Relaxed structures from a DFT study of As on O's site in SrBi2Ta2O9 (Cmc21)

They can include metastable forms and reference structures, such as a clean host or a free molecule. Learned potentials proposed many of the starting structures, and made any amorphous part.

A periodic cell (AsBi16O71Sr8Ta16, atomic moments summing to 0.6 μB), relaxed in r2SCAN with forces of up to 0.32 eV/Å left:
112
Lattice="0 0 -11.1166 0 11.1055 -5.5583 12.5713 -2.7764 0" pbc="T T T"
O 10.148 8.385 -15.47
O 1.78 8.357 -15.397
O 6.271 8.431 -15.161
O 12.565 3.981 -14.108
O 8.6 4.485 -14.061
O 3.986 7.213 -14.073
Ta 10.439 4.126 -14.003
Ta 2.137 6.898 -14.006
Sr 0.004 9.419 -13.969
Bi 5.048 4.073 -13.579
Bi 7.557 6.768 -13.547
Bi 5.023 9.511 -13.525
O 10.57 2.69 -12.72
O 1.987 5.462 -12.728
O 10.09 8.213 -12.686
O 1.77 2.737 -12.605
O 10.829 5.474 -12.598
O 1.747 8.242 -12.605
O 6.304 2.717 -12.414
O 6.311 5.466 -12.358
O 6.307 8.226 -12.34
O 4.033 3.958 -11.457
Sr 12.562 -1.335 -11.418
O 8.524 1.153 -11.439
O 0.018 10.004 -11.426
Ta 10.373 1.354 -11.186
Ta 2.174 4.132 -11.184
O 8.622 6.501 -11.194
Sr 0 6.839 -11.21
Ta 10.465 6.91 -11.226
O 3.959 9.214 -11.221
Ta 2.119 9.679 -11.225
O 0.002 4.205 -11.11
Bi 7.428 -1.198 -10.852
Bi 5.07 1.631 -10.87
Bi 7.608 4.378 -10.773
Bi 5.019 7.106 -10.762
O 10.443 2.89 -9.973
O 2.113 5.667 -9.975
O 2.47 0.048 -9.909
O 10.541 8.382 -9.925
O 10.43 0.075 -9.78
O 2.165 2.847 -9.786
O 10.947 5.61 -9.831
O 1.641 8.384 -9.823
O 6.183 0.123 -9.643
O 6.334 2.91 -9.607
O 6.301 5.638 -9.551
O 6.295 8.414 -9.576
As 0.011 1.115 -8.549
Sr 12.564 1.375 -8.45
O 12.569 3.881 -8.518
O 8.657 4.605 -8.548
O 3.931 7.33 -8.54
Ta 10.082 -1.433 -8.399
O 8.256 -1.023 -8.422
Ta 2.5 1.331 -8.393
O 4.307 1.796 -8.371
Ta 10.502 4.2 -8.445
Ta 2.074 6.971 -8.444
Sr 0.006 9.78 -8.417
Bi 7.43 1.233 -8.036
Bi 5.087 4.061 -8.032
Bi 7.585 6.803 -8.029
Bi 5 9.543 -8.045
O 10.457 2.703 -7.175
O 2.087 5.468 -7.183
O 2.524 -0.134 -7.129
O 10.934 5.523 -7.05
O 10.532 8.285 -7.14
O 10.686 -0.119 -7.04
O 1.878 2.649 -7.031
O 1.648 8.293 -7.05
O 6.171 -0.039 -6.781
O 6.354 2.794 -6.774
O 6.299 5.525 -6.796
O 6.318 8.291 -6.804
O 8.637 6.547 -5.873
O 3.95 9.279 -5.873
O 12.558 1.521 -5.8
O 8.562 1.056 -5.739
Ta 10.417 1.356 -5.701
O 3.992 3.881 -5.729
Ta 2.131 4.132 -5.699
Sr 0 6.879 -5.645
Ta 10.459 6.944 -5.647
Ta 2.135 9.715 -5.646
O 0.013 10.026 -5.566
Sr 12.568 -1.358 -5.541
Bi 7.561 4.343 -5.259
Bi 5.059 7.097 -5.267
Bi 7.488 -1.184 -5.235
Bi 5.036 1.624 -5.245
O 2.072 0.051 -4.368
O 10.472 2.822 -4.393
O 2.06 5.601 -4.397
O 10.822 0.053 -4.267
O 1.737 2.829 -4.269
O 10.8 5.581 -4.286
O 6.221 0.098 -4.032
O 6.331 2.886 -4.034
O 6.327 5.676 -4.034
O 8.579 -1.081 -3.005
O 3.98 1.754 -2.998
Ta 10.425 -1.362 -2.9
O 0.007 1.228 -2.924
Ta 2.142 1.416 -2.895
Sr 12.568 1.394 -2.863
Bi 7.509 1.273 -2.488
O 2.07 -0.051 -1.581
O 10.79 -0.034 -1.496
O 6.204 -0.032 -1.269

A periodic cell (AsBi16O71Sr8Ta16, charge +2, atomic moments summing to 0.6 μB), relaxed in r2SCAN with forces of up to 0.22 eV/Å left:
112
Lattice="0 0 -11.1166 0 11.1055 -5.5583 12.5713 -2.7764 0" pbc="T T T"
O 1.822 8.352 -15.385
O 10.61 8.419 -15.322
O 6.249 8.423 -15.184
O 0.036 6.757 -14.105
Ta 10.459 4.173 -13.962
O 8.62 4.503 -14.023
O 3.989 7.235 -14.021
Sr 0.031 9.49 -13.993
Ta 2.134 6.931 -13.949
Bi 5.044 4.099 -13.582
Bi 7.563 6.759 -13.566
Bi 5.029 9.493 -13.532
O 2.016 5.424 -12.743
O 1.764 2.724 -12.617
O 10.6 2.756 -12.622
O 10.884 5.53 -12.598
O 1.73 8.226 -12.575
O 10.263 8.334 -12.626
O 6.334 2.74 -12.436
O 6.298 5.493 -12.342
O 6.331 8.243 -12.332
Sr 12.547 -1.352 -11.381
O 8.552 1.145 -11.376
O 4.022 3.946 -11.426
O 0.024 10.034 -11.395
O 8.642 6.535 -11.285
O 3.967 9.271 -11.253
Ta 10.381 1.377 -11.178
Ta 2.16 4.11 -11.193
Sr 12.561 4.082 -11.188
Ta 10.482 6.938 -11.211
Ta 2.127 9.703 -11.213
O 0.022 4.213 -11.11
Bi 5.128 1.616 -10.971
Bi 7.416 -1.236 -10.883
Bi 7.618 4.391 -10.769
Bi 5.042 7.089 -10.799
O 2.668 -0.011 -10.018
O 2.082 5.629 -9.969
O 10.462 2.834 -9.852
O 10.591 0.019 -9.775
O 2.13 2.713 -9.836
O 10.91 5.614 -9.828
O 1.673 8.383 -9.828
O 10.503 8.364 -9.84
O 6.203 0.123 -9.66
O 6.357 2.877 -9.603
O 6.32 5.673 -9.563
O 6.316 8.398 -9.579
Ta 2.663 1.199 -8.567
O 8.63 4.604 -8.558
O 8.267 -1.161 -8.508
O 12.541 3.966 -8.493
Ta 2.088 6.943 -8.469
O 3.935 7.303 -8.524
Ta 10.074 -1.337 -8.364
Sr 12.427 1.531 -8.438
Ta 10.469 4.242 -8.406
Sr 0.002 9.763 -8.398
As 0.15 1.328 -8.329
O 4.367 1.785 -8.244
Bi 7.368 1.298 -8.115
Bi 4.971 9.532 -8.061
Bi 5.059 4.07 -8.005
Bi 7.547 6.836 -8.044
O 2.431 -0.205 -7.256
O 1.373 2.325 -7.327
O 2.022 5.389 -7.25
O 10.453 2.803 -7.057
O 10.507 0.012 -7.026
O 10.865 5.603 -7.016
O 1.663 8.231 -7.048
O 10.536 8.357 -7.031
O 6.213 -0.034 -6.79
O 6.375 2.819 -6.776
O 6.298 5.537 -6.772
O 6.307 8.289 -6.822
O 3.804 3.67 -5.994
O 3.976 9.189 -5.942
O -0.001 4.286 -5.79
Ta 2.009 4.2 -5.651
O 8.636 6.733 -5.664
Ta 2.146 9.635 -5.711
Ta 10.31 1.407 -5.617
Sr 12.521 4.147 -5.627
Ta 10.461 6.983 -5.588
O 0.114 10 -5.597
O 8.491 1.175 -5.54
Sr 12.458 -1.359 -5.394
Bi 5.035 1.597 -5.276
Bi 5.033 7.108 -5.274
Bi 7.481 -1.186 -5.24
Bi 7.544 4.337 -5.235
O 2.089 0.08 -4.407
O 2.147 5.596 -4.424
O 1.718 2.794 -4.322
O 10.52 2.828 -4.298
O 10.835 5.586 -4.26
O 10.776 0.063 -4.234
O 6.305 2.898 -4.054
O 6.217 0.085 -4.021
O 6.294 5.645 -4.002
O 3.983 1.774 -3
O 8.55 -1.077 -2.928
O 0.002 1.217 -2.885
Ta 2.156 1.408 -2.888
Ta 10.39 -1.355 -2.843
Sr 12.542 1.395 -2.816
Bi 7.509 1.255 -2.543
O 2.131 -0.103 -1.638
O 10.793 0.006 -1.48
O 6.193 -0.012 -1.269

A periodic cell (AsBi16O71Sr8Ta16, charge +5), relaxed in r2SCAN with forces of up to 0.31 eV/Å left:
112
Lattice="0 0 -11.1166 0 11.1055 -5.5583 12.5713 -2.7764 0" pbc="T T T"
O 1.753 8.354 -15.382
O 10.324 8.401 -15.425
O 6.305 8.376 -15.17
O 8.584 4.519 -14.063
O 3.976 7.288 -14.104
Ta 10.416 4.205 -13.986
O 0.004 6.689 -14.048
Sr 12.567 6.843 -13.983
Ta 2.142 6.984 -13.986
Bi 5.099 9.569 -13.657
Bi 7.502 6.755 -13.607
O 10.46 8.3 -12.7
O 10.397 2.727 -12.615
O 1.745 2.763 -12.604
O 2.178 5.506 -12.615
O 10.84 5.516 -12.62
O 1.743 8.3 -12.615
O 6.334 2.745 -12.414
O 6.218 5.482 -12.374
O 6.313 8.268 -12.373
Sr 0.001 1.286 -11.505
O 8.59 6.613 -11.386
O 12.557 7.124 -11.281
O 3.988 9.389 -11.304
Ta 10.511 1.416 -11.232
Ta 2.066 4.195 -11.234
Sr 12.569 4.222 -11.202
O 0.004 4.36 -11.209
Ta 10.43 6.909 -11.19
Ta 2.157 9.684 -11.184
Bi 5.106 1.584 -10.963
Bi 7.469 -1.216 -10.937
O 8.769 0.856 -10.928
O 3.813 3.643 -10.942
Bi 7.525 4.365 -10.861
Bi 5.048 7.146 -10.858
O 2.257 0.067 -9.862
O 10.452 8.365 -9.893
O 10.565 2.8 -9.82
O 2.015 5.578 -9.82
O 10.749 5.576 -9.846
O 1.794 8.354 -9.846
O 11.211 -0.175 -9.659
O 1.372 2.599 -9.659
O 6.234 0.051 -9.642
O 6.34 2.857 -9.638
O 6.277 5.666 -9.608
O 6.303 8.433 -9.601
As 0.004 2.005 -8.485
O 8.547 4.511 -8.488
O 0.003 6.986 -8.468
O 4.007 7.336 -8.482
Ta 10.047 -1.519 -8.433
O 8.303 -1.144 -8.357
Ta 2.532 1.256 -8.432
O 4.271 1.66 -8.365
Sr 12.57 1.929 -8.443
Ta 10.373 4.225 -8.425
Sr 12.567 6.919 -8.434
Ta 2.175 7.007 -8.425
Bi 7.467 1.31 -8.134
Bi 5.09 4.097 -8.093
Bi 7.506 6.838 -8.069
Bi 5.032 9.556 -8.091
O 11.229 -0.209 -7.263
O 1.351 2.568 -7.262
O 2.13 -0.026 -7.129
O 10.548 2.767 -7.108
O 2.028 5.544 -7.112
O 10.462 8.312 -7.09
O 10.792 5.562 -7.041
O 1.758 8.339 -7.037
O 6.24 -0.015 -6.818
O 6.35 2.77 -6.819
O 6.254 5.529 -6.821
O 6.292 8.304 -6.83
O 8.785 0.852 -5.995
O 3.801 3.657 -6.014
O 3.987 9.356 -5.754
O 0.006 4.394 -5.733
O 8.569 6.59 -5.726
Ta 10.407 6.915 -5.683
Ta 2.152 9.691 -5.683
Ta 10.53 1.418 -5.636
Ta 2.047 4.198 -5.636
Sr 12.565 4.241 -5.638
O 12.563 7.169 -5.594
Sr 0.005 1.268 -5.414
Bi 5.063 1.544 -5.37
Bi 7.535 -1.219 -5.341
Bi 7.54 4.385 -5.32
Bi 5.003 7.148 -5.263
O 2.094 0.033 -4.327
O 10.876 0.007 -4.313
O 1.724 2.779 -4.313
O 10.39 2.758 -4.312
O 2.175 5.539 -4.316
O 10.806 5.571 -4.266
O 6.315 0.128 -4.095
O 6.317 2.848 -4.067
O 6.205 5.565 -4.033
O 8.589 -0.989 -2.993
O 4.001 1.727 -2.961
O 12.56 -1.601 -2.904
Ta 10.412 -1.359 -2.886
Ta 2.181 1.415 -2.884
Sr 0.005 4.157 -2.867
Bi 7.519 1.249 -2.632
Bi 5.092 4.029 -2.608
O 2.083 -0.018 -1.527
O 10.83 -0.013 -1.484
O 6.301 -0.013 -1.309

A periodic cell (AsBi16O71Sr8Ta16, charge +4, atomic moments summing to 0.7 μB), relaxed in r2SCAN with forces of up to 0.23 eV/Å left:
112
Lattice="0 0 -11.1166 0 11.1055 -5.5583 12.5713 -2.7764 0" pbc="T T T"
O 1.822 8.336 -15.379
O 10.313 8.376 -15.291
O 6.275 8.343 -15.204
O 8.568 4.46 -14.174
O 12.554 3.992 -14.017
Ta 10.404 4.194 -14.013
Sr 12.558 6.69 -13.976
Ta 2.167 6.981 -13.927
O 3.996 7.286 -13.885
Bi 7.455 6.792 -13.77
Bi 5.059 4.037 -13.656
Bi 5.036 9.526 -13.615
O 1.988 5.498 -12.663
O 1.763 2.797 -12.643
O 10.328 2.758 -12.56
O 10.755 5.52 -12.586
O 1.712 8.293 -12.586
O 10.105 8.29 -12.555
O 6.388 2.744 -12.499
O 6.274 5.53 -12.41
O 6.33 8.272 -12.391
Sr 0.061 1.37 -11.51
O 4.038 3.97 -11.427
O 12.541 7.225 -11.368
O 3.95 9.393 -11.386
Ta 10.532 1.453 -11.225
Ta 2.21 4.144 -11.23
Sr 0.024 6.936 -11.198
Ta 2.11 9.746 -11.236
Bi 5.15 1.547 -11.125
O 12.53 1.466 -11.136
O 8.585 6.53 -11.057
Ta 10.419 6.878 -11.135
Bi 7.508 -1.201 -10.944
Bi 7.59 4.417 -10.86
Bi 5.051 7.096 -10.924
O 8.897 0.728 -10.656
O 2.594 -0.002 -9.955
O 2.069 2.705 -9.86
O 2.052 5.595 -9.899
O 1.723 8.403 -9.856
O 10.584 2.764 -9.755
O 10.9 5.555 -9.812
O 10.525 8.335 -9.806
O 6.205 0.088 -9.739
O 6.335 2.826 -9.682
O 6.261 5.644 -9.627
O 6.298 8.4 -9.649
O 11.46 -0.377 -9.39
Ta 2.626 1.266 -8.591
O 8.62 4.549 -8.564
As 12.569 -1.41 -8.472
O 8.176 -1.143 -8.459
Ta 2.112 6.993 -8.465
O 3.95 7.367 -8.493
Sr 12.565 1.675 -8.407
Ta 10.455 4.22 -8.377
O 0.006 6.845 -8.444
Sr 12.568 6.978 -8.418
Ta 9.938 -1.475 -8.268
Bi 7.4 1.32 -8.303
O 4.343 1.664 -8.232
Bi 7.526 6.827 -8.154
Bi 5.049 4.09 -8.105
Bi 4.984 9.536 -8.117
O 1.104 2.365 -7.505
O 2.151 -0.05 -7.243
O 2.053 5.496 -7.167
O 10.53 -0.069 -7.008
O 10.502 2.798 -7.004
O 10.847 5.603 -7.011
O 1.676 8.302 -7.045
O 10.521 8.367 -7.009
O 6.349 2.814 -6.869
O 6.242 5.545 -6.863
O 6.298 8.283 -6.888
O 6.228 0.015 -6.844
O 3.765 3.629 -6.112
O 3.984 9.274 -5.924
O 0.071 4.292 -5.758
O 8.587 6.64 -5.728
Ta 2.14 9.649 -5.705
Ta 10.337 1.374 -5.614
Sr 12.522 4.182 -5.619
Ta 2.05 4.261 -5.604
Ta 10.401 6.98 -5.618
Bi 5.054 1.549 -5.505
O 0.064 10.01 -5.499
Sr 12.511 -1.397 -5.388
O 8.528 1.178 -5.441
Bi 5.042 7.128 -5.415
Bi 7.488 -1.221 -5.322
Bi 7.537 4.33 -5.343
O 2.102 0.079 -4.367
O 1.796 2.785 -4.332
O 2.219 5.593 -4.323
O 10.793 5.573 -4.262
O 10.832 0.043 -4.233
O 10.578 2.763 -4.244
O 6.212 0.077 -4.106
O 6.299 2.826 -4.135
O 6.237 5.6 -4.099
O 8.563 -1.071 -3.016
Ta 10.395 -1.353 -2.86
O 0.003 1.238 -2.893
Ta 2.202 1.423 -2.889
Sr 12.57 1.404 -2.869
Bi 7.487 1.295 -2.819
O 4.018 1.743 -2.817
O 2.06 -0.043 -1.569
O 10.775 -0.005 -1.442
O 6.313 0.024 -1.323

A periodic cell (AsBi16O71Sr8Ta16, charge +7), relaxed in r2SCAN with forces of up to 0.20 eV/Å left:
112
Lattice="0 0 -11.1166 0 11.1055 -5.5583 12.5713 -2.7764 0" pbc="T T T"
O 1.764 8.284 -15.444
O 10.246 8.264 -15.332
O 6.58 8.171 -15.083
Sr 0.025 9.549 -14.177
O 12.471 3.951 -14.126
Ta 10.482 4.241 -13.995
O 8.624 4.914 -14.012
Ta 2.176 6.987 -13.994
O 3.991 7.283 -14.025
Bi 5.014 3.895 -13.611
Bi 7.375 6.709 -13.601
Bi 5.083 9.574 -13.628
O 11.251 8.534 -12.818
O 10.932 5.601 -12.658
O 1.666 8.37 -12.669
O 1.761 2.774 -12.579
O 10.428 2.8 -12.645
O 1.957 5.554 -12.649
O 6.379 2.712 -12.36
O 6.268 8.2 -12.368
O 6.295 5.479 -12.273
O 8.841 7.296 -12.143
O 3.829 9.847 -11.713
O 8.546 1.042 -11.39
O 4.009 3.986 -11.395
Sr 12.556 -1.352 -11.339
Ta 10.385 1.417 -11.257
Ta 2.182 4.189 -11.251
Sr 0.012 6.918 -11.241
Ta 10.565 6.977 -11.249
Ta 2.051 9.742 -11.218
Bi 7.563 -1.197 -11.053
O 12.505 1.481 -11.133
Bi 5.163 1.421 -10.965
O 12.517 7.073 -11.012
Bi 7.513 4.125 -10.788
Bi 5.077 6.895 -10.744
O 10.403 5.627 -9.955
O 10.398 2.794 -9.855
O 2.06 5.578 -9.872
O 2.004 8.384 -9.906
O 10.384 8.439 -9.939
O 10.546 -0.072 -9.808
O 2.286 -0.044 -9.783
O 2.013 2.744 -9.795
O 6.297 -0.025 -9.72
O 6.314 2.77 -9.625
O 6.336 5.562 -9.577
O 6.267 8.363 -9.645
O 12.533 4.177 -8.688
Ta 10.052 -1.405 -8.564
Ta 2.51 1.38 -8.575
Sr 12.543 1.652 -8.578
Ta 10.403 4.186 -8.437
Ta 2.148 6.947 -8.446
O 4.005 7.156 -8.417
Sr 0.025 9.714 -8.372
O 8.55 4.449 -8.307
O 8.32 -1.174 -8.204
O 4.262 1.516 -8.231
Bi 5.049 9.465 -8.11
Bi 7.524 1.247 -8.045
Bi 5.068 4.027 -7.978
Bi 7.626 6.689 -7.955
As 0.008 1.444 -7.798
O 11.227 -0.186 -7.22
O 1.431 0.187 -7.219
O 1.347 2.598 -7.183
O 10.651 2.76 -7.111
O 1.865 5.521 -7.127
O 10.868 5.581 -7.118
O 1.736 8.33 -7.089
O 10.431 8.322 -7.058
O 6.25 -0.058 -6.803
O 6.369 2.715 -6.771
O 6.354 8.291 -6.78
O 6.245 5.475 -6.733
O 8.761 0.9 -6.051
O 3.788 3.726 -6.042
O 8.599 6.509 -5.838
Sr 0.012 6.947 -5.696
Ta 10.444 6.885 -5.698
O 4.018 9.296 -5.736
Ta 2.189 9.646 -5.695
Ta 10.494 1.441 -5.59
Ta 2.023 4.185 -5.611
O 12.57 7.214 -5.615
O 12.532 1.566 -5.545
Bi 7.516 -1.34 -5.356
Bi 5.074 1.441 -5.33
Bi 7.564 4.267 -5.26
Bi 5.109 7.089 -5.261
Sr 12.555 -1.414 -5.082
O 10.827 5.515 -4.368
O 2.086 0.083 -4.317
O 10.19 2.815 -4.315
O 2.177 5.569 -4.329
O 10.739 0.047 -4.226
O 1.802 2.809 -4.228
O 6.287 0.024 -4.087
O 6.318 2.799 -4.042
O 6.259 5.553 -3.97
O 12.565 -1.595 -2.767
Ta 10.327 -1.355 -2.817
O 8.498 -1.051 -2.796
Ta 2.214 1.408 -2.806
O 4.046 1.75 -2.804
Sr 0.001 4.171 -2.79
Bi 7.563 1.198 -2.613
O 2.151 -0.024 -1.485
O 10.787 0.004 -1.489
O 6.241 -0.045 -1.326

A periodic cell (AsBi16O71Sr8Ta16, charge +6, atomic moments summing to 0.9 μB), relaxed in r2SCAN with forces of up to 0.16 eV/Å left:
112
Lattice="0 0 -11.1166 0 11.1055 -5.5583 12.5713 -2.7764 0" pbc="T T T"
O 1.772 8.296 -15.436
O 10.254 8.253 -15.304
O 6.391 8.306 -15.205
Sr 0.009 9.528 -14.153
O 12.522 3.966 -14.122
Ta 10.456 4.216 -13.986
O 8.604 4.697 -14.011
Ta 2.153 6.987 -13.987
O 3.977 7.295 -14.027
Bi 7.465 6.766 -13.658
Bi 5.04 9.584 -13.679
O 11.224 8.533 -12.791
O 10.888 5.608 -12.654
O 1.681 8.372 -12.651
O 1.775 2.781 -12.569
O 10.512 2.799 -12.62
O 1.969 5.559 -12.634
O 6.384 2.737 -12.381
O 6.236 8.256 -12.39
O 6.305 5.511 -12.319
O 8.802 7.254 -11.895
O 3.827 9.883 -11.697
O 8.549 1.112 -11.414
O 4.02 3.999 -11.39
Sr 12.568 -1.347 -11.333
Ta 10.378 1.414 -11.242
Ta 2.19 4.197 -11.242
Sr 0.007 6.912 -11.233
Ta 10.564 6.961 -11.202
Ta 2.053 9.74 -11.198
O 12.537 1.475 -11.11
Bi 7.473 -1.276 -11.035
Bi 5.16 1.447 -10.994
O 12.546 7.07 -11.012
Bi 7.51 4.144 -10.859
Bi 5.102 6.893 -10.849
O 2.083 5.578 -9.85
O 10.464 5.596 -9.92
O 2.021 8.384 -9.884
O 10.446 8.407 -9.867
O 10.537 -0.075 -9.806
O 2.291 -0.041 -9.777
O 2.018 2.744 -9.788
O 10.413 2.778 -9.828
O 6.285 0.018 -9.722
O 6.322 2.796 -9.652
O 6.262 8.347 -9.678
O 6.342 5.573 -9.621
O 12.546 4.169 -8.677
Ta 10.049 -1.407 -8.561
Ta 2.51 1.383 -8.569
Sr 12.56 1.647 -8.574
Ta 10.413 4.174 -8.42
Ta 2.152 6.951 -8.43
Sr 0.017 9.723 -8.365
O 8.569 4.452 -8.29
O 3.997 7.185 -8.347
O 8.305 -1.238 -8.213
O 4.262 1.53 -8.236
Bi 5.03 9.447 -8.155
Bi 7.511 1.268 -8.082
Bi 5.077 4.04 -8.016
Bi 7.607 6.686 -7.996
As 0.001 1.43 -7.786
O 11.223 -0.185 -7.211
O 1.417 0.185 -7.218
O 1.347 2.59 -7.183
O 10.687 2.757 -7.091
O 1.861 5.521 -7.11
O 10.878 5.577 -7.094
O 1.704 8.332 -7.073
O 10.453 8.335 -7.021
O 6.249 -0.044 -6.836
O 6.363 2.714 -6.804
O 6.245 5.477 -6.781
O 6.331 8.277 -6.833
O 8.778 0.911 -6.077
O 3.791 3.721 -6.068
O 8.591 6.538 -5.835
O 3.999 9.303 -5.776
Sr 0.006 6.934 -5.67
Ta 10.441 6.88 -5.69
Ta 2.172 9.651 -5.691
Ta 10.51 1.414 -5.598
Ta 2.035 4.183 -5.607
O 12.562 7.217 -5.584
O 12.554 1.534 -5.537
Bi 7.488 -1.368 -5.42
Bi 5.084 1.433 -5.361
Bi 7.549 4.286 -5.263
Bi 5.045 7.087 -5.304
Sr 12.568 -1.418 -5.062
O 2.09 0.085 -4.297
O 10.268 2.78 -4.303
O 10.8 5.509 -4.345
O 2.198 5.563 -4.322
O 10.733 0.023 -4.225
O 1.827 2.805 -4.22
O 6.284 0.01 -4.113
O 6.31 2.801 -4.066
O 6.233 5.568 -4.032
Ta 10.332 -1.354 -2.795
O 8.506 -1.056 -2.761
O 0.003 1.202 -2.751
Ta 2.232 1.418 -2.795
O 4.059 1.745 -2.775
Sr 0.003 4.177 -2.78
Bi 7.554 1.163 -2.614
Bi 5.043 3.936 -2.536
O 2.127 -0.014 -1.473
O 10.801 0.013 -1.477
O 6.215 -0.049 -1.331

A periodic cell (AsBi16O71Sr8Ta16, charge +7), relaxed in r2SCAN with forces of up to 0.38 eV/Å left:
112
Lattice="0 0 -11.1166 0 11.1055 -5.5583 12.5713 -2.7764 0" pbc="T T T"
O 10.42 8.424 -15.514
O 1.777 8.344 -15.383
O 6.269 8.542 -15.074
O 8.62 4.558 -14.132
O 0.019 6.706 -14.071
Ta 10.494 4.189 -13.97
Ta 2.079 6.911 -13.979
O 3.99 7.269 -13.973
Sr 0.032 9.662 -13.979
Bi 5.093 4.251 -13.542
Bi 7.59 6.906 -13.516
Bi 4.793 9.294 -13.471
O 10.471 2.659 -12.77
O 2.078 5.447 -12.708
O 10.39 8.208 -12.749
O 1.688 2.684 -12.59
O 10.883 5.472 -12.586
O 1.727 8.27 -12.607
O 6.216 2.699 -12.361
O 6.355 5.55 -12.31
O 6.303 8.304 -12.302
Bi 4.588 1.476 -11.622
O 8.617 1.006 -11.414
O 3.947 3.728 -11.392
O 12.563 1.587 -11.277
O 3.966 9.277 -11.301
O 0.009 9.961 -11.286
Sr 12.548 -1.414 -11.185
Ta 10.486 1.374 -11.236
Ta 2.089 4.139 -11.2
O 8.658 6.441 -11.237
Sr 0.045 6.905 -11.203
Ta 10.542 6.944 -11.214
Ta 2.114 9.691 -11.205
Bi 7.421 -1.121 -10.788
Bi 5.074 7.103 -10.766
Bi 7.707 4.527 -10.726
O 10.404 2.838 -9.96
O 10.441 8.413 -9.97
O 2.087 0.042 -9.912
O 2.136 5.58 -9.919
O 10.823 0.056 -9.803
O 6.067 0.617 -9.787
O 1.708 2.781 -9.823
O 10.95 5.595 -9.832
O 1.759 8.348 -9.81
O 6.283 5.593 -9.52
O 6.367 8.36 -9.518
O 3.93 1.818 -8.598
O 8.681 4.629 -8.597
O 12.565 -1.66 -8.465
O 8.594 -0.871 -8.488
Ta 10.54 4.236 -8.465
O 0.022 6.681 -8.491
Ta 10.43 -1.402 -8.44
Ta 1.938 1.365 -8.425
Sr 0.017 4.173 -8.421
Ta 2.098 6.951 -8.427
O 4.033 7.094 -8.427
Sr 0.032 9.693 -8.38
As 5.542 1.374 -8.343
O 6.359 2.856 -8.123
Bi 8.595 1.359 -7.985
Bi 4.801 4.643 -8.01
Bi 5.034 9.448 -7.992
Bi 7.67 6.798 -7.883
O 10.39 2.591 -7.282
O 2.161 -0.091 -7.161
O 2.103 5.439 -7.167
O 10.431 8.191 -7.195
O 10.834 -0.065 -7.067
O 5.88 0.375 -7.023
O 1.715 2.703 -7.035
O 10.883 5.443 -7.012
O 1.753 8.265 -7.043
O 6.237 5.571 -6.737
O 6.397 8.323 -6.703
O 8.651 1.062 -5.88
O 4.038 3.87 -5.877
O 3.991 9.405 -5.787
O 12.557 1.604 -5.718
Ta 2.193 4.141 -5.667
O 8.632 6.501 -5.749
O 12.556 7.144 -5.708
Sr -0.001 1.387 -5.63
Ta 10.599 1.379 -5.562
Sr 0.057 6.94 -5.614
Ta 10.514 6.907 -5.626
Ta 2.131 9.685 -5.634
Bi 5.072 7.182 -5.194
Bi 7.644 4.433 -5.059
Bi 7.579 -1.231 -5.033
Bi 4.859 1.545 -4.84
O 2.168 0.05 -4.37
O 10.462 2.889 -4.42
O 2.141 5.588 -4.366
O 1.823 2.792 -4.28
O 10.839 0.039 -4.242
O 10.872 5.602 -4.246
O 6.225 0.077 -4.004
O 6.252 2.943 -3.994
O 6.339 5.758 -3.942
O 12.565 -1.648 -2.987
O 8.575 -1.044 -3.027
Ta 1.973 1.367 -2.865
Ta 10.436 -1.416 -2.844
O 3.974 1.633 -2.763
Sr 0.036 4.167 -2.824
Bi 7.585 1.317 -2.361
O 2.069 -0.083 -1.578
O 10.862 -0.11 -1.492
O 6.193 -0.041 -1.287
